[r²SCAN+rVV10] K3Cu3As2 (space group R-3m): volume = 23.8 Å³/atom
[DFT-PBE] TmIrPtSi2 (space group P4/nmm): bulk modulus = 175 GPa
[DFT-PBE] MnNi₂ (space group Fd3̄m): largest atomic moment = 3.69 μB, magnetisation = 0.00 T, size of the spin polarisation at Fermi level = 0.0 %, lead of parallel spins over the best other order = -97 meV per magnetic atom
[DFT-r2SCAN] BLiO₆Si₂ (space group P1): formation energy = -2.82 eV/atom
[r²SCAN+U] tungsten trichloride (space group Pm3̄m): formation energy = -0.77 eV/atom
[DFT-r2SCAN] Al₃CuRh₄ (space group Im3̄m): magnetic moment = 0.00 μB/atom
[PBEsol+DMFT at 600 K with a fixed double counting] BFe₃Mn (space group Cmcm), double counting: fixed, kelvin: 600: magnetic ions' share of the states at the poorer edge of the gap by DMFT, taken as 0 if there is no gap or a wide band sets it = 0.0 %
[r²SCAN+D4] CH₃SeCl₃ (space group P1̄): formation energy = -0.35 eV/atom
[DFT-r2SCAN] BN₂U₂ (space group Cmcm): largest atomic moment = 1.37 μB, size of the spin polarisation at Fermi level = 0.0 %
[DFT-r2SCAN] Mg₃N₃Y (space group R3̄m): density = 3.68 g/cm³, energy above competing phases = 49 meV/atom, cohesive energy = 4.54 eV/atom
[DFT-r2SCAN] BeNb₆Ti (space group Pm3̄): formation energy = 0.06 eV/atom
[DFT-PBE] Hf₃Mn₂O₈ (space group C2/m): formation energy = -2.69 eV/atom
[r²SCAN+rVV10] RbOH·4H₂O (space group Imm2): volume = 9.5 Å³/atom
[r²SCAN+U] FeO₃Ru (space group Pc): magnetic moment = 0.20 μB/atom
[r²SCAN+rVV10] CsNa(OH)₂·4H₂O (space group P4mm): formation energy = -1.22 eV/atom
[DFT-HSE06] Cs₂InLi₃S₄ (space group I4̄2d): computed band gap = 3.78 eV
[DFT-r2SCAN] Lu₂Ni₁₄Si₃ (space group R3̄m): density = 9.20 g/cm³, energy above competing phases = -15 meV/atom, cohesive energy = 5.11 eV/atom, states at Fermi level = 0.75 per eV per atom
[DFT-r2SCAN] rubidium chloride (space group Pm3̄m): formation energy = -2.20 eV/atom [experimental value: RbCl (Fm-3m): formation enthalpy -430.5 kJ/mol (298 K, thermochemical table)]
[r²SCAN+rVV10] BeI₁₂Zr₆ (space group R3̄): formation energy = -1.05 eV/atom
[vdW-DF-cx] plumbous bromide (space group R3̄m): volume = 35.3 Å³/atom [experimental value: PbBr2 (Pnma): volume 30.34 Å³/atom (diffraction)]
[an optimally tuned hybrid (PBE-based)] NaLiSiF6 (space group P312): computed excess of the least direct gap over the band gap, by the optimally tuned hybrid = 0.13 eV, tuned share of exact exchange at short range = 48.3 %, spread of the Wannier function that it's tuned on = 0.89 Å²
[DFT-r2SCAN] Li2Th2Co15 (space group R-3m): density = 9.03 g/cm³, cohesive energy = 4.55 eV/atom, states at Fermi level = 0.923 per eV per atom
[DFT-r2SCAN] YMnRh (space group Imma): formation energy = -0.58 eV/atom
[r²SCAN+U] FeO₄Rb₂Ti (space group C222₁): formation energy = -2.30 eV/atom
[DFT-PBE] Ca₂NiZn₆ (space group R3̄m): formation energy = -0.25 eV/atom
[DFT-r2SCAN] Li₅S₄Tl (space group P4̄m2): density = 3.25 g/cm³, energy above competing phases = 74 meV/atom, cohesive energy = 3.32 eV/atom
[DFT-HSE06] potassium germanium tribromide (space group P2₁/m): computed least direct gap = 3.94 eV
[HSE06+D3] phosphorus(III) iodide (space group P2₁3): magnetic moment = 0.00 μB/atom
[DFT-PBE] Al₃Au₂Sr (space group P6/mmm): volume = 20.4 Å³/atom
[DFT-PBE] Dy₂HgPd (space group Fm3̄m) (remark: 4f moments left out): magnetic moment = 0.00 μB/atom
[r²SCAN+rVV10] Mn2SeS (space group P-6m2): largest atomic moment = 4.24 μB, magnetisation = 0.00 T, lead of parallel spins over the best other order = -213 meV per magnetic atom
[r²SCAN+U+rVV10] Cl₁₂Fe₃Tl₄ (space group I4/mmm): largest atomic moment = 3.96 μB, magnetisation = 0.00 T, lead of parallel spins over the best other order = -161 meV per magnetic atom